DFT results

| Crystal | Space group | Case | Method | V/N [Å^3/atom] | measured |
|---|---|---|---|---|---|
| ReMoS4 | P-6m2 | - | PBE+D3(BJ) | 17.0 | - |
| ordered Mg0.5Zn0.5Te | P-4m2, no. 115 | - | LDA | 30.1 | - |
| hcp magnesium | - | pressure: 2 GPa | PBE | 21.8 | Mg (P63/mmc) at ambient pressure: volume = 23.24 Å³/atom (diffraction) |
| Ca3Hg2 | P4/mbm, no. 127 | ε_biax = +1.5% in the (110) plane | PBE | 31.4 | - |
| Ni3Zn3Ge2 | Pm | - | PBEsol | 12.5 | - |
| ordered Ge0.25Si0.75O2 | P3, no. 143 | - | PBEsol | 16.3 | - |
| SnSi2 | P-3m1, no. 164 | - | r²SCAN | 24.3 | - |
| GeSi7C7Sn | P3m1 | +0.5% uniaxial strain along [0001] | LDA | 11.9 | - |
| FeCo4Ni | P3m1, no. 156 | ε_biax = +1% in the (0001) plane | optB88-vdW | 11.0 | - |
| TaW5 | Cmmm, no. 65 | pressure: 3 GPa | PET-MAD-S 1.6 (machine-learned potential) | 16.0 | - |
| pentaniobium trisilicide | P63/mcm, no. 193 | pressure: 4 GPa | PBE | 16.0 | Nb5Si3 (I4/mcm) at ambient pressure: volume = 16.03 Å³/atom (diffraction) |
| silica | Pnma, no. 62 | - | PBEsol | 12.4 | SiO2 (P3221): volume = 12.58 Å³/atom (298 K, diffraction) |
| Cd4Hg2SeS5 | P3m1 | - | r²SCAN | 26.2 | - |
| rock-salt BaTe | Fm-3m | - | rSCAN | 44.5 | volume = 42.62 Å³/atom (diffraction) |
| K6ZnTe4 | P63mc, no. 186 | ε_biax = +2% in the (0001) plane | PBE | 41.0 | - |
| InAlN2 | P3m1 | - | r²SCAN | 12.9 | - |
| GaAl6P7 | Cm, no. 8 | ε_biax = -1% in the (010) plane | PBEsol | 20.2 | - |
| WNbC2 | R-3m, no. 166 | - | PBE | 10.9 | - |
| hexagonal zinc telluride | P63mc, no. 186 | - | PBEsol | 28.0 | volume = 27.59 Å³/atom (diffraction) |
| ordered PbZr0.5Ti0.5O3 | P4mm, no. 99 | -0.75% strain applied along the [100] axis | PBEsol | 13.4 | - |
| In2Ga3AlP6 | Cm, no. 8 | ε_biax = -0.8% in the (100) plane | PET-MAD-S 1.6 (machine-learned potential) | 21.8 | - |
| copper indium oxide | P3m1, no. 156 | ε_biax = -1.5% in the (0001) plane | PBE | 14.2 | unstrained CuInO2 (R-3m): volume = 13.60 Å³/atom (diffraction) |
| ordered AlP0.25As0.75 | Amm2, no. 38 | - | PBEsol | 22.3 | - |
| ordered PdGe0.5Si0.5 | P21/m, no. 11 | ε_biax = +0.75% in the (010) plane | SevenNet-l3i5 (machine-learned potential) | 16.0 | - |